First-principles data

DFT-r2SCAN gives BaCaAs2 (P-6m2) (+1% uniaxial strain along [1-100]) a softest optical mode frequency at q = 0 (negative if unstable) of 96.91 1/cm.
DFT-PBEsol gives CuAu₂Mg₃ (Cmmm, orthorhombic) a softest optical mode frequency at q = 0 (negative if unstable) of 31.28 1/cm.
In the lab, unstrained SiO2 (amorphous) shows an electronic permittivity of 2.15 (high-frequency dielectric constant). In the lab, unstrained SiO2 (quartz, P3121) shows a refractive index of 1.54 (natural). DFT-PBEsol predicts that SiO₂ (C222₁, orthorhombic) (sheared by +3.6% between the [100] and [010] axes) has a softest optical mode frequency at q = 0 (negative if unstable) of 42.41 1/cm, an average ε∞ of 2.230 and an orientationally averaged refractive index in the long-wavelength limit of 1.493.
PET-OMat-S (machine-learned potential) gives VZrTi₂Ge₂ (P4̄m2, tetragonal) (-1.5% biaxial (001) strain at constant perpendicular cell length) a softest optical mode frequency at q = 0 (negative if unstable) of 108.2 1/cm.
DFT-r2SCAN predicts that Pb₂Cd₂AsP₂Sb (C2, monoclinic) has a softest optical mode frequency at q = 0 (negative if unstable) of 39.72 1/cm.
DFT-PBEsol predicts that Ru₄Ca₂Sr₂SiGe₃ (I4mm, tetragonal) (+2.4% biaxial (001) strain at constant perpendicular cell length) has a softest optical mode frequency at q = 0 (negative if unstable) of 94.78 1/cm.
HISS+SOC gives CuTi₃ (Pm3̄n, cubic) a softest optical mode frequency at q = 0 (negative if unstable) of 132.7 1/cm.
PET-OMAD-S (machine-learned potential) gives Ag5Al (P4/mmm) a softest optical mode frequency at q = 0 (negative if unstable) of 56.21 1/cm.
PET-OMat-S (machine-learned potential) predicts that NbZn2Ga (P4/mmm) (-1.5% uniaxial strain along [100]) has a softest optical mode frequency at q = 0 (negative if unstable) of 138.7 1/cm.
GFN1-xTB (tight binding) gives B₅N₄P (I4̄, tetragonal) a softest optical mode frequency at q = 0 (negative if unstable) of 477.2 1/cm.
rVV10 gives TaO2At (Cmcm) a softest optical mode frequency at q = 0 (negative if unstable) of 36.34 1/cm.
Experiment gives CaCO3 (R-3c) a thermal conductivity of 3.2 W/(m K) (313 K, Colora Thermoconductometer), a thermal conductivity of 4.64 W/(m K) (in the basal plane, 273 K) and a thermal conductivity of 5.4 W/(m K) (calcite, along c, 300 K). DFT-PBEsol gives calcite CaCO₃ a softest optical mode frequency at q = 0 (negative if unstable) of 99.71 1/cm, an isotropic average of the lattice thermal conductivity tensor at 300 K of 2.870 W m⁻¹ K⁻¹, an in-plane (⊥ c) lattice thermal conductivity at 300 K of 2.875 W m⁻¹ K⁻¹, a lattice contribution to the c-axis thermal conductivity at 300 K of 2.860 W m⁻¹ K⁻¹ and an average κL at 300 K (isotopically pure) of 2.879 W m⁻¹ K⁻¹.
DFT (LDA) predicts that PbSr₃O₄ (Amm2, orthorhombic) has a softest optical mode frequency at q = 0 (negative if unstable) of -50.61 1/cm.
DFT-PBEsol predicts that CoRhTa (P6₃/mmc, hexagonal) (+3% biaxial (0001) strain at constant perpendicular cell length) has a softest optical mode frequency at q = 0 (negative if unstable) of 70.10 1/cm.
DFT-r2SCAN predicts that W₃N (P6₃22, hexagonal) has a softest optical mode frequency at q = 0 (negative if unstable) of 105.0 1/cm.
DFT-r2SCAN gives ZrCa₆S₈ (Fm3̄m, cubic) a softest optical mode frequency at q = 0 (negative if unstable) of 108.1 1/cm, an isotropic average of the lattice thermal conductivity tensor at 300 K of 6.128 W m⁻¹ K⁻¹ and an average κL at 300 K (isotopically pure) of 6.249 W m⁻¹ K⁻¹.